Within DFT-r2SCAN, IrPt$_2$ (Cmcm) is found to have a formation energy of 0.1 eV/atom. Within DFT-r2SCAN, ScO$_2$ (scandium dioxide) (C2/m) is found to have a formation energy of -3.1 eV/atom. Within PBE0, Rb2LaNb2O7Cl (P4/mmm) is found to have a formation energy of -2.8 eV/atom. Within DFT-r2SCAN, eta-Hf3N2 (R-3m) is found to have a formation energy of -1.6 eV/atom. ordered Sn$_{0.25}$Ge$_{0.75}$ (P$\bar{4}$m2) was studied in DFT-r2SCAN, where its formation energy equals 0.0 eV/atom. Within DFT-r2SCAN, full-Heusler Co$_2$FeGa is found to have a formation energy of -0.3 eV/atom. Experimentally, Co2FeGa (Fm-3m) has a formation enthalpy of -103 kJ/mol (give or take 0.027, at 298 K, by direct synthesis calorimetry). Within DFT-r2SCAN, VPd2 (Immm) is found to have a formation energy of -0.3 eV/atom. Within DFT-r2SCAN, orthorhombic calcium hafnate is found to have a formation energy of -3.7 eV/atom. Measurements on it find a formation enthalpy of -433 kcal/mol, or -3.755 eV/atom (298 K). MoNiP (P-62m) was studied in DFT-r2SCAN, where its formation energy equals -0.6 eV/atom. Hf$_3$Co$_2$Zn$_3$ (Cmcm) was studied in DFT-r2SCAN, where its formation energy equals -0.2 eV/atom. Within DFT-r2SCAN, LaVN$_3$ (P1) is found to have a formation energy of -1.3 eV/atom. Mg$_3$Al (Pm$\bar{3}$m) was studied in DFT-r2SCAN, where its formation energy equals 0.0 eV/atom. Hf2Si (I4/mcm) was studied in DFT-r2SCAN, where its formation energy equals -0.8 eV/atom. Experimentally, it has a formation enthalpy of -190 kJ/mol (298 K). Within DFT-r2SCAN, TiTa$_3$C$_4$ (Pm$\bar{3}$m) is found to have a formation energy of -0.8 eV/atom. CdIn2GeN4 (I-42m) was studied in DFT-r2SCAN, where its formation energy equals -0.1 eV/atom. Within DFT-r2SCAN, EuIr2As2 (P4/nmm) is found to have a formation energy of -0.7 eV/atom. HgCd$_2$O$_3$ (C2/m) was studied in DFT-r2SCAN, where its formation energy equals -1.0 eV/atom. SrSc$_4$Pt$_5$ (R$\bar{3}$m) was studied in r2SCAN+rVV10, where its formation energy equals -1.2 eV/atom. Hf$_3$C$_2$Sb (P6$_3$/mmc) was studied in DFT-r2SCAN, where its formation energy equals -0.9 eV/atom. Cu$_{13}$Ag$_7$ (P1) was studied in DFT-r2SCAN, where its formation energy equals 0.1 eV/atom. arsenopyrite-type FeAsTe was studied in DFT-r2SCAN, where its formation energy equals -0.1 eV/atom. ordered AgGa$_{0.5}$Al$_{0.5}$Te$_2$ (I$\bar{4}$) was studied in DFT-r2SCAN, where its formation energy equals -0.4 eV/atom. Ba$_2$TaO$_4$ (I4/mmm) was studied in DFT-r2SCAN, where its formation energy equals -3.0 eV/atom. Sc$_6$Ni$_{16}$Ge$_7$ (Fm$\bar{3}$m) was studied in DFT-r2SCAN, where its formation energy equals -0.6 eV/atom. Within DFT-r2SCAN, SrMgAg$_2$ (Pnma) is found to have a formation energy of -0.2 eV/atom. perovskite yttrium scandate was studied in DFT-r2SCAN, where its formation energy equals -3.9 eV/atom. Within r2SCAN+rVV10, La$_2$CrO$_6$ (C2/c) is found to have a formation energy of -3.1 eV/atom. Within DFT-r2SCAN, MoAlGe (P3$_2$12) is found to have a formation energy of -0.3 eV/atom. ThTiGe$_3$ (P6$_3$/mmc) was studied in DFT-r2SCAN, where its formation energy equals -0.7 eV/atom. Within DFT-r2SCAN, V$_5$C$_2$ (C2/c) is found to have a formation energy of -0.4 eV/atom. Within DFT-r2SCAN, LaMg$_6$Ge$_2$ (C2/m) is found to have a formation energy of -0.3 eV/atom. ZrZn$_2$Sn (P4/mmm) was studied in DFT-r2SCAN, where its formation energy equals -0.3 eV/atom.